Simulation summary

Formula	Space group	System	Theory	Remark	Maximum zone-center phonon frequency (no LO-TO splitting) [cm^-1]	expt.
zinc blende aluminum antimonide	-	-	r2SCAN	without LO-TO splitting	314	highest zone-centre phonon 319 cm⁻¹ (infrared reststrahlen reflectivity)
Hf₂Pb₃S₇	I4/mmm	-	PET-OMat-S (machine-learned potential)	without LO-TO splitting	375	-
Al₂Co₂Ir₂ReHf	P4̄m2	-	MACE-MPA-0 (machine-learned potential)	without LO-TO splitting	299	-
Ir₂Ta₃	P4/mmm	-	PET-OMAD-S (machine-learned potential)	without LO-TO splitting	182	-
Au₄Pd₂Ti	C2/m	-	PET-MAD-S 1.6 (machine-learned potential)	without LO-TO splitting	208	-
RhCoHf₂	P4/mmm	-	PBEsol	without LO-TO splitting	172	-
Cd₃Pt₃Sc₂Zr	Amm2	-	PET-OMAD-S (machine-learned potential)	without LO-TO splitting	212	-
Pb₄SnSeTe₄	I4/mmm	-	PET-MAD-S 1.6 (machine-learned potential)	without LO-TO splitting	138	-
Hg₄AuAgZr₂	Amm2	-	MACE-MPA-0 (machine-learned potential)	doubtful: it relaxed to a cell whose proportions differ from the given one's by over 8%; without LO-TO splitting	150	-
TaCo2	Fd-3m	-	MACE-MPA-0 (machine-learned potential)	without LO-TO splitting	339	-
FeMoSrP₂	I4̄m2	-	PET-OMat-S (machine-learned potential)	without LO-TO splitting	375	-
MgGeO3	Pbca	-2.25% biaxial strain in the (001) plane	CAM-B3LYP	without LO-TO splitting	953	unstrained MgGeO3 (Pbca): highest zone-centre phonon 903 cm⁻¹ (powder, micro-Raman spectroscopy)
PbAuTeF	P4/nmm	-	r2SCAN	without LO-TO splitting	218	-
Sn₃TiS₆Se₂	R3̄m	-	PET-OMAD-S (machine-learned potential)	without LO-TO splitting	323	-
Hf8Cr	I4/mmm	-	PBEsol	without LO-TO splitting	188	-
ZnPb₄Se₃Te₂	R3̄m	-	PET-OMat-S (machine-learned potential)	without LO-TO splitting	147	-
TiRh2Al	P4/mmm	-	PET-OMat-S (machine-learned potential)	without LO-TO splitting	358	-
K₂H₄SnS₂O₁₀	P1̄	-	MACE-MPA-0 (machine-learned potential)	without LO-TO splitting	3346	-
SnCdSeTe	-	two-dimensional (2D) nanosheet, +1% biaxial strain in its plane	PBEsol	without LO-TO splitting	176	-
SnSSe	P6₃mc	+3% biaxial strain in the (0001) plane, other dimensions held	rev-vdW-DF2	without LO-TO splitting	290	-
SnHg₄S₄Te	R3m	-	MACE-MPA-0 (machine-learned potential)	without LO-TO splitting	196	-
ordered Au₂Zn₀.₅Cd₀.₅O₄	F4̄3m	-	SevenNet-l3i5 (machine-learned potential)	without LO-TO splitting	495	-
In2GaSbAs4	I-42m	-	MACE-MPA-0 (machine-learned potential)	without LO-TO splitting	212	-
Mg2Pt5P2	P4/mmm	-	PBEsol	without LO-TO splitting	517	-